| compound | space group | system | method | total magnetic moment per atom [Bohr magnetons per atom] | measured |
|---|---|---|---|---|---|
| Hf₂Nb₂CrN₅ | R3m | -4.5% (0001) biaxial strain, out-of-plane dimension fixed | DFT-PBEsol | 0.19 | - |
| L12 Pt₃Mn | Pm3̄m | - | DFT (LDA) | 1.03 | net moment = 1.01 μB/atom (give or take 0.08, on a bulk sample) |
| LuFe₆Ge₃Si₃ | P6̄m2 | ε_[0001] = +1.6%, uniaxial | DFT-PBE | 0.58 | - |
| MnNiF₄ | Cmmm | under biaxial strain of -1% in the (001) plane | DFT-PBEsol | 0.50 | - |